{"compound": "monoclinic SrBr₂·2H₂O", "space_group": "C2/m", "method": "r2SCAN+rVV10", "ΔHf [eV/atom]": -1.5, "measured": "SrBr2(H2O)2 (phase not stated): formation enthalpy -1330 kJ/mol (single crystal)"}
{"compound": "InPa(BO3)2", "space_group": "R-3", "method": "HSE06", "theoretical smallest direct gap [eV]": 3.76}
{"compound": "Ruddlesden-Popper Sr₂ZrO₄", "method": "r²SCAN", "V/N [Å^3/atom]": 15}
{"compound": "monoclinic KLiPdS₂", "space_group": "C2/m", "method": "HSE06", "theoretical band gap Eg [eV]": 1.9}
{"compound": "orthorhombic KFe(OH)F₃", "space_group": "Pnma", "method": "r²SCAN", "net spin moment [μB/atom]": 0.0}
{"compound": "triclinic NbSCl₃", "space_group": "P1̄", "method": "r2SCAN+rVV10", "V/N [Å^3/atom]": 25}
{"compound": "EuW2B6", "space_group": "Immm", "method": "PBE", "ΔHf [eV/atom]": -0.4}
{"compound": "santarosaite (CuB₂O₄)", "method": "r²SCAN", "theoretical band gap Eg [eV]": 1.6, "measured": "optical gap 4.0 eV (roughly, the edge of charge-transfer absorption, at an unstated temperature)"}